| Compound | Space group | System | Method | Remark | Result | observed |
|---|---|---|---|---|---|---|
| Pd | Fm-3m | (111) surface, 8.9 Å film | WC | - | calculated band gap 0.0 eV | bulk Pd (Fm-3m): band gap 0 eV (a metal, no gap) |
| hafnium zirconium titanium nitride (HfZrTiN3) | P3m1 | O substituting for N (next to 3 Hf and 3 Zr), 1 in 12 | PBE | - | lattice constant a 3.170 Å; lattice constant c 7.714 Å; mean distance from the doped site to its 6 nearest neighbours 2.327 Å; change in volume per atom 0.108 % | - |
| MnVO4 | Cmmm | (100) surface, 12.6 Å film | rev-vdW-DF2 | - | calculated band gap 0.0 eV | - |
| cadmium zinc telluride (CdZnTe2) | P3m1 | - | bond-order (force field) | - | volume 31 Å³ per atom | - |
| (010)-oriented AsNi2P surface | C2/m | 7.0 Å film | PET-OMat-S (machine-learned potential) | - | surface energy 1.0 J/m² | - |
| SbSe2Te2Ti | Pm | - | PBE+D3(BJ) | - | calculated band gap 0.0 eV | - |
| I2Li4PbSe2 | P4/mmm | Sb substituting for Se, 12.5% Sb | PBE | - | net spin moment of the cell 1 μB; largest spin moment on one atom 0.415 μB | - |
| C4Si3V | P3m1 | neutral Si monovacancy (site 2 of 3), 32-atom cell, from the pure elements | r2SCAN | doubtful: it includes the strain energy of another functional's geometry | formation energy 6.1 eV | - |
| HfS2Te2W | P3m1 | - | rVV10 | - | lattice constant a 3.538 Å; lattice constant c 13.39 Å | - |
| (110)-oriented B2 nickel monoaluminide surface | - | 4.0 Å film | PBEsol | - | work function 4.8 eV | work function 4.8 eV (single crystal, (110) face) |
| scandium aluminum oxide (ScAl3O6) | Cm | - | r2SCAN | doubtful | electron effective mass 1.69 electron masses | - |
| cobalt nickel silicide (CoNiSi2) | Pmc21 | (010) facet, 5.8 Å film | PBEsol | - | mean distance to the nearest neighbour 2.210 Å; distance between the film's outermost nuclei 4.777 Å; shortest distance between two atoms 2.179 Å | - |
| Al3GaP4 | P-43m | - | PET-MAD-S 1.6 (machine-learned potential) | - | volume 20 Å³ per atom | - |
| Cd3SSe3Zn | Cm | - | PBEsol | - | lattice constant a 15.48 Å; lattice constant b 4.143 Å; lattice constant c 7.221 Å; density 5.441 g/cm³; mean distance to the nearest neighbour 2.503 Å; β of the conventional cell 117.7 ° | - |
| WGeSi | - | (110) film, about 9 Å thick | PBE | - | lattice constant a 4.647 Å; lattice constant b 8.086 Å; mean distance to the nearest neighbour 2.561 Å; height between the outermost atoms 7.385 Å | - |
| 9R lithium metal | - | Cd at a substitutional site (site 1 of 2), 1 in 48 | PBEsol | - | density of states within about 0.4 eV of the Fermi level 0.463 states/eV per atom | - |
| SSiTe | I212121 | - | mBJ | - | hole mass (harmonic mean over directions) 0.905 m_e | - |
| Cd8Se7Te | P1 | neutral Cd monovacancy (site 7 of 8), 32-atom cell | PBEsol | - | calculated widest gap near the Fermi level 0.592 eV; calculated gap between filled and empty levels 0.000 eV | - |
| GaGeNaO6Si | C2 | - | MACE-MPA-0 (machine-learned potential) | - | volume 11 Å³ per atom | - |
| HfS2Te | - | Bi substituting for Te in a sheet, 12.5% Bi | PBE | - | density of states within about 0.4 eV of the Fermi level 0.174 states/eV per atom | - |
| tungsten molybdenum oxide (WMoO6) | Pm | - | r2SCAN | doubtful: it includes the strain energy of another functional's geometry | formation energy -2.1 eV per atom | - |
| Ag3Cu3Sn2 intermetallic | Pmm2 | under -0.75% of biaxial strain in the (100) plane (on the ordered crystal's own axes) | PBE | - | density of states within about 0.4 eV of the Fermi level 0.249 states/eV per atom | - |
| ReSSe | P-3m1 | 2D sheet, 2 layers | r²SCAN+rVV10 | - | density of states within about 0.2 eV of the Fermi level 0.628 states/eV per atom | - |
| gallium aluminum phosphide (GaAlP2) | P3m1 | (11-20) facet, 7.6 Å film | PBE | doubtful: it includes the strain energy of another functional's geometry | surface energy 0.7 J/m² | - |